DFT results

We ran MACE-MPA-0 (machine-learned potential) on Zr2Rh4AlSb (R-3m) (-2% biaxial strain in the (0001) plane) and found that its energy relative to the unstrained cell is 12.02 meV/atom and its mean in-plane stress, positive in tension is -5.781 GPa.

When Au₂MnO₄Sc (P3̄m1) is calculated with PBE, the magnetic moment is 0.5 μB per atom.

When ordered Ge₀.₉Si₀.₁ (I4̄m2) is calculated with PET-OMAD-S (machine-learned potential), the volume is 22 Å³ per atom.

We ran PET-OMat-S (machine-learned potential) on C₂CdHgS₆ (R3̄) (remark: without LO-TO splitting) and found that its highest zone-center phonon is 850 cm⁻¹.

We ran PBE on CrFeLaO₄ (R3m) and found that its magnetic moment is 1.1 μB per atom.

As measured, CuZn (Pm-3m) has a volume of 12.77 Å³/atom (diffraction). When CuZn (R3̄m) is calculated with vdW-DF-cx, the volume is 12 Å³ per atom.

When ordered W₀.₅Mo₀.₅Te₂ (P3m1) is calculated with r2SCAN+rVV10 (remark: doubtful: it includes the strain energy of another functional's geometry), the energy relative to the P-3m1 order is 0.024 meV/atom.

When AgPtW₆ (Pm3̄) is calculated with PBEsol, the density is 18.71 g/cm³, the mean distance to the nearest neighbour is 2.564 Å, the lattice constant a is 4.997 Å and the mean distance from the Ag site to its 12 nearest neighbours is 2.796 Å.